Computed values

formula & symmetry & system & theory & remark & result & expt. \\
\hline
NbS$_{4}$Ta & Pm, monoclinic & - & r2SCAN+D4 & - & density 5.58 g/cc; energy relative to competing phases -5 meV/atom & - \\
Nb$_{2}$O$_{6}$Sc & P2$_{1}$/c, monoclinic & - & DFT-r2SCAN & - & V/N 12 Å^3/atom & - \\
Bi$_{3}$O$_{6}$Sc & R$\bar{3}$, rhombohedral & - & G0W0@r2SCAN, before the exciton & - & computed G0W0 band gap without excitonic effects 3.81 eV & - \\
Bi$_{4}$O$_{18}$Si$_{5}$Sn & Pm, monoclinic & - & r2SCANh & - & net spin moment 0.0 Bohr magnetons per atom & - \\
Ni$_{9}$Sr$_{2}$Zn & Cmmm, orthorhombic & - & DFT-r2SCAN & - & V/N 14 Å^3/atom & - \\
P & C2/m, monoclinic & (001) surface plane & r2SCAN+rVV10 & - & surface energy γ 0.1 J m⁻² & - \\
Mg$_{3}$Se$_{2}$Te & P$\bar{3}$m1, trigonal & - & r2SCAN+rVV10 & - & net spin moment 0.0 Bohr magnetons per atom & - \\
Mn$_{2}$Ti Laves phase & - & - & DFT-r2SCAN & - & modulus of elasticity in shear 93 GPa; tensile modulus 206 GPa & Young's modulus 217 GPa (micro-indentation at room temperature) \\
PbZrO3 & Pbam & V on Zr's site & r2SCAN, against HSE06's band edges & - & donor level below the CBM 1.95 eV; energy of the defect's acceptor level (E$_{VBM}$ = 0) 2.36 eV; depth of the deepest CTL from the closest band edge 1.91 eV & - \\
I$_{2}$Mo & Cmce, orthorhombic & - & DFT-HSE06 & - & computed lowest direct bandgap 2.54 eV & - \\
AuMg$_{2}$Pd$_{3}$ & Cmmm, orthorhombic & face: (1 3 1) & r2SCAN+rVV10 & - & E$_{surf}$ of the energetically most favourable (131) termination 1.48 J m⁻²; (131) work function for the energetically most favorable termination 4.49 eV & - \\
Al$_{2}$AsP & P$\bar{4}$m2, tetragonal & - & DFT-HSE06 & - & computed lowest direct bandgap 2.12 eV; computed electronic band gap E$_{g}$ with SOC included 1.83 eV & - \\
3R-MoSe$_{2}$ & - & - & rev-vdW-DF2 & - & net spin moment 0.0 Bohr magnetons per atom & - \\
BEuPd$_{3}$ & Pm$\bar{3}$m, cubic & (111) surface plane & r2SCAN+rVV10 & - & surface energy γ 1.2 J m⁻² & - \\
Mg$_{2}$SSe & R$\bar{3}$m, rhombohedral & - & the study of doping limits (r2SCAN+rVV10, against HSE06's band edges) & - & n-type doping limit below the conduction band minimum -0.11 eV; VBM-referenced Fermi energy at the hole-doping limit -0.20 eV; minimum of the electron and hole doping limits -0.20 eV & - \\
BrCa$_{2}$H$_{3}$ & P$\bar{3}$m1, trigonal & - & DFT-r2SCAN & - & density 3.01 g/cc; energy relative to competing phases 14 meV/atom; cohesive energy (E$_{coh}$) 3.18 eV/atom & - \\
Cu$_{2}$PdTi & Pmmn, orthorhombic & - & DFT-r2SCAN & - & bulk elastic modulus 167 GPa & - \\
β-B$_{4}$O$_{7}$Zn & - & - & a calculation of effective masses (r2SCAN on HSE06's structure, without spin-orbit coupling) & - & energy separation between the CBM and the opposite-spin conduction band edge 0.00 eV; CB to CB+1 separation ΔE at the CBM k-point 0.46 eV; minimum splitting between the top two valence bands near the VBM 0.16 eV; m$_{h}$* along the lightest direction 1.18 m_0; effective hole mass m$_{h}$* along the direction of largest mass 2.26 m_0; absolute VBM offset between spin channels 0.00 eV & - \\
Mo$_{16}$O$_{48}$ScY$_{15}$ & Cm, monoclinic & - & r2SCAN+U & - & formation enthalpy -3.0 eV/atom & - \\
GeNV$_{2}$ & P6$_{3}$/mmc, hexagonal & - & DFT-r2SCAN & - & density 6.58 g/cc; energy relative to competing phases 50 meV/atom; cohesive energy (E$_{coh}$) 5.31 eV/atom; DOS(E$_{F}$) 0.42 per eV per atom & - \\
Rh$_{9}$Ti$_{2}$W & R3m, rhombohedral & isolated Mn solute atom & DFT-r2SCAN & - & Mn solution enthalpy -0.72 eV; E$_{sol}$(Mn) at the solubility limit 0.22 eV; change in supercell volume due to one Mn atom -0.4 Å3 & - \\
YCu4Al8 & I4/mmm & - & DFT-r2SCAN & - & degree of current spin polarization (negative when minority-spin dominated) 0.00 %; smallest unscreened plasma frequency for any polarisation direction 4.38 eV; intraband plasma frequency maximised over crystal directions 4.47 eV; resistivity × mean free path (ρλ) 17.7 10⁻¹⁶ Ω m²; ρλ along the best axis 17.0 10⁻¹⁶ Ω m²; resistivity times electron mean free path along the axis where the product is largest 18.1 10⁻¹⁶ Ω m² & - \\
BeAl2O4 & Pnma & - & r2SCAN+U & - & formation enthalpy -3.3 eV/atom & formation enthalpy -2301.2 kJ/mol (orthorhombic, 298 K) \\
MgSnO3 & R3c & - & DFT-r2SCAN & without LO-TO splitting & highest Γ-point phonon frequency 699 cm-1 & - \\